Calculated properties

compound & symmetry & theory & longitudinal wave velocity of the polycrystalline aggregate [km/s] & transverse acoustic velocity vT in polycrystalline form [km/s] & θD from elastic constants [K] & experiment \\
\hline
Pd3PtGe4 & Pm & DFT (PBEsol) & 4.651 & 2.346 & 311.3 & - \\
Li3Co4Ni2Ge3 & Imm2 & DFT (PBEsol) & 6.228 & 3.576 & 537.6 & - \\
In2SeBrCl3 & Fmm2 & DFT (PBEsol) & 2.465 & 1.234 & 132.3 & - \\
B1 LiH & - & DFT-LDA & 10.98 & 7.457 & 1238 & longitudinal speed of sound = 10.67 km/s (polycrystal, 298 K, 6Li isotope, ultrasound), transverse speed of sound = 6.7 km/s (polycrystal, 298 K, 7Li isotope, shock waves), Debye temperature = 1135 K (from elastic constants, from ultrasonic elastic constants) \\
Y2VPO8 & I-4m2 & DFT-LDA & 7.254 & 3.646 & 530.4 & - \\
Pt8AgAu & P2/m & r2SCAN meta-GGA & 3.936 & 1.639 & 220.8 & - \\
Cr3MoRu2 & R-3m & HSE12s & 6.848 & 3.574 & 511.5 & - \\
NaCdAs & F-43m & MACE-MPA-0 (machine-learned potential) & 3.857 & 2.117 & 242.7 & - \\
Ti3FeIrGa3 & P-6 & DFT (PBEsol) & 5.541 & 3.013 & 408.5 & - \\
Eu2PdPtGe6 & Amm2 & r2SCAN meta-GGA & 3.968 & 1.996 & 245.0 & - \\
TaNbVW & F-43m & MACE-MPA-0 (machine-learned potential) & 4.674 & 1.883 & 249.5 & - \\
TiPdSi & F-43m & PET-OMAD-S (machine-learned potential) & 6.094 & 3.007 & 395.9 & - \\
Ti3MoSi2 & Fmm2 & HSE06 hybrid DFT & 7.987 & 4.795 & 642.0 & - \\
Rb2SnH6 & Fm-3m & PET-OMat-S (machine-learned potential) & 2.559 & 1.425 & 179.5 & - \\
La2Cu4ZnHg3 & C222 & DFT (PBEsol) & 3.342 & 1.413 & 176.3 & - \\
RbSrIrH6 & F-43m & SevenNet-l3i5 (machine-learned potential) & 3.161 & 1.427 & 199.5 & - \\
ZrAuAl & F-43m & PET-OMAD-S (machine-learned potential) & 4.938 & 2.615 & 318.6 & - \\
La2Pt4Zn3Ag & C222 & DFT (PBEsol) & 3.555 & 1.414 & 178.0 & - \\
Rb2MgCdF6 & Fm-3m & PET-MAD-S 1.6 (machine-learned potential) & 4.915 & 2.671 & 359.3 & - \\
Sc3GaPb & Pm-3m & DFT (PBEsol) & 4.465 & 2.614 & 295.1 & - \\
Ir7Zn & Fm-3m & PET-MAD-S 1.6 (machine-learned potential) & 4.801 & 2.733 & 374.1 & - \\
FeCoSi2 & P4/mmm & DFT (PBEsol) & 6.984 & 3.185 & 490.7 & - \\
InAlBP3 & Pmn21 & r2SCAN meta-GGA & 6.821 & 3.961 & 493.3 & - \\
AgAuBi2O4 & C2/m & DFT (PBEsol) & 3.137 & 1.445 & 185.8 & - \\